Q: What does r2SCAN meta-GGA give for Cr2Mn3Al (P4/mmm) (-0.75% biaxial strain in the (100) plane)?
A: The atomic volume is 11.1 Å3/atom.

Task: estimate the MACE-MPA-0 (machine-learned potential) result for Pd₂Ti (I4/mmm) (+3% strain applied along the [100] axis).
Answer: atomic volume 15.6 Å3/atom

Task: estimate the r2SCAN meta-GGA result for AlCu₃Ni₃Ru (R3m).
Answer: atomic volume 11.6 Å3/atom

Task: estimate the DFT (PBEsol) result for Ru₂As₂TeSe (P1̄).
Answer: atomic volume 18.6 Å3/atom

Task: estimate the r2SCAN meta-GGA result for SrCu2S4 (I41/a).
Answer: atomic volume 20.9 Å3/atom

Task: estimate the mBEEF result for WAlInS₆ (P3̄1c).
Answer: atomic volume 20.2 Å3/atom

Q: What does r2SCAN+D3(BJ) give for C₄H₈N₁₀O₈ (P1̄)?
A: The atomic volume is 9.5 Å3/atom.
Experiment gives it a volume of 9.79 Å³/atom (296 K, diffraction).

Task: estimate the DFT-LDA result for CoCa₃C₄ (C2/m).
Answer: atomic volume 14.4 Å3/atom

Task: estimate the r2SCAN+D3(BJ)-ATM result for Zr₂WNbS₈ (P3m1) (external pressure of 0.5 GPa).
Answer: atomic volume 20.5 Å3/atom

Task: estimate the r2SCAN meta-GGA result for Hf₂FeKO₆ (Amm2) (remark: not the ground state).
Answer: atomic volume 13.6 Å3/atom

Q: What does DFT (PBEsol) give for Au₃AgPd₂₀ (I4/mmm)?
A: The atomic volume is 14.9 Å3/atom.

Q: What does r2SCAN meta-GGA give for Zr₂Hf₂N₃ (R3m)?
A: The atomic volume is 13.5 Å3/atom.

Q: What does rev-vdW-DF2 give for Sb₂SSeTe (C2/m)?
A: The atomic volume is 28.2 Å3/atom.

Task: estimate the r2SCAN meta-GGA result for PtCo3Al4 (P4/mmm) (+1.5% uniaxial strain along [110]).
Answer: atomic volume 12.1 Å3/atom

Q: What does rVV10 give for C₅FeS₅ (C2/c) (external pressure of 4 GPa)?
A: The atomic volume is 18.0 Å3/atom.

Q: What does rev-vdW-DF2 give for Zr2Pt2Se5Te3 (Pm)?
A: The atomic volume is 24.6 Å3/atom.

Task: estimate the DFT (PBEsol) result for MoTiY₂CSi₂ (Cm).
Answer: atomic volume 17.4 Å3/atom

Task: estimate the r2SCAN+rVV10 result for HgClI (P21/m).
Answer: atomic volume 34.6 Å3/atom

Task: estimate the r2SCAN meta-GGA result for In₅Zn (Cmmm).
Answer: atomic volume 24.3 Å3/atom

Task: estimate the optPBE-vdW result for Al₄IrCo₂ (R3̄m).
Answer: atomic volume 13.8 Å3/atom

Q: What does rVV10 give for Pd₂SeS₃ (P2₁)?
A: The atomic volume is 20.5 Å3/atom.

Q: What does PET-OMat-S (machine-learned potential) give for Mg₃SrSiN₄ (Cm)?
A: The atomic volume is 12.9 Å3/atom.
Experiment gives Mg3SrSiN4 (I41/a) a volume of 12.40 Å³/atom (293 K, diffraction).

Task: estimate the DFT (PBEsol) result for Pt₃Fe₄Mn (Pm).
Answer: atomic volume 12.6 Å3/atom

Task: estimate the MACE-MPA-0 (machine-learned potential) result for Ti6CoPt (I4/mmm) (+1% biaxial strain in the (001) plane).
Answer: atomic volume 15.9 Å3/atom

Task: estimate the PET-MAD-S 1.6 (machine-learned potential) result for Ti₂Si₂MoC₅ (P3m1) (P3m1 chemical order, 12% hetero-pairs).
Answer: atomic volume 11.9 Å3/atom

Q: What does DFT (PBEsol) give for Zn₃CrSe₄ (P4̄3m) (spin-restricted)?
A: The atomic volume is 21.6 Å3/atom.

Q: What does PET-OMAD-S (machine-learned potential) give for CoV₃ (Pm3̄n) (-1% strain applied along the [001] axis)?
A: The atomic volume is 12.0 Å3/atom.

Q: What does rigid-ion Morse (force field) give for magnesium metagermanate (R3) (biaxially strained by -2.4% in the (0001) plane)?
A: The atomic volume is 9.4 Å3/atom.
In experiments on unstrained MgGeO3 (C2/c), the volume is 10.88 Å³/atom (293 K, diffraction).

Q: What does r2SCAN+D3(BJ) give for La4HF3Cl8 (Imm2) (at 1.5 GPa)?
A: The atomic volume is 22.5 Å3/atom.

Q: What does PET-OMAD-S (machine-learned potential) give for MgCd2ZnTe4 (R3m)?
A: The atomic volume is 32.4 Å3/atom.

Task: estimate the DFT (PBEsol) result for Cu₂MoTaTi₂ (P4mm).
Answer: atomic volume 14.6 Å3/atom

Q: What does DFT (PBEsol) give for MnFe6Co (Pmm2)?
A: The atomic volume is 10.8 Å3/atom.